Ga$_3$LiSb$_2$Se$_2$ (P$\bar{4}$m2) by r²SCAN, averaged at 300 K => mean hole mass 0.41 mₑ
WTe$_2$I (Pmmn) by r²SCAN+rVV10 => highest plasma frequency 5.59 eV, ratio of the highest to the middle plasma frequency 1.7
Ra2P2Se6 (P21/c) by r²SCAN+rVV10 => change of the mean refractive index with pressure 58.74 10⁻³ per GPa, largest stress-optic coefficient 37.81 per TPa, largest acousto-optic figure of merit for longitudinal sound 159.9 10⁻¹⁵ s³/kg, largest Brillouin figure n⁷p²/ρv 1772.9 10⁻⁹ m² s/kg
NiYbH$_2$F (P4/mmm) by a learned potential, which relaxed it where DFT didn't => volume, as a learned potential alone relaxes it 10.52 Å³ per atom, formation energy, as a learned potential alone relaxes it -1.076 eV per atom, energy above rivals, as a learned potential alone relaxes it 369 meV per atom
NaTlTe2 (R-3m) by r²SCAN+rVV10 => volume 30.9 Å³/atom
Ga$_2$SrAs$_2$O$_7$ (R32) by r²SCAN, averaged at 300 K => mean hole mass 4.54 mₑ
lead magnesium tungstate (Pb$_2$MgWO$_6$) (R3) by DFT (r2SCAN) => volume 12.8 Å³/atom; vs observed: Pb2MgWO6 (Pnma): volume 12.88 Å³/atom (diffraction)
mercurous fluoride (HgF) (I4/mmm) by HSE06+D3 => energy of formation -1.24 eV/atom; vs observed: formation enthalpy -485.3 kJ/mol for Hg2F2 (298.15 K)
BeMgSbN$_3$ (P2$_1$) by hybrid DFT (HSE06) => theoretical band gap 2.97 eV
In$_2$TeSe$_2$ (I4$_1$md) by r²SCAN+rVV10, averaged at 300 K => mean hole mass 2.00 mₑ
CuZrGeSb (P4/nmm) by DFT-PBE => energy of formation -0.42 eV/atom
AgNaO$_2$ (Cmcm) by DFT (r2SCAN) => theoretical band gap 0.87 eV
LaFrO$_2$ (R3m) by hybrid DFT (HSE06) (remark: without LO-TO splitting) => top optical phonon 414 cm-1
Ta2BeGe2 (P4/mbm) by DFT-PBEsol => energy of formation 0.02 eV/atom
Al$_2$MgGeAs$_4$ (I$\bar{4}$2m) by r²SCAN+rVV10 => density 3.98 g/cm³, cohesive energy 3.67 eV/atom
TlHg$_3$ (Pm$\bar{3}$m) by PBEsol, quasi-harmonic to first order => mean linear thermal expansion at 300 K by PBEsol 44.4 10⁻⁶/K, mean Grüneisen parameter at 300 K by PBEsol 2.82, thermal pressure coefficient at 300 K by PBEsol 4.63 MPa/K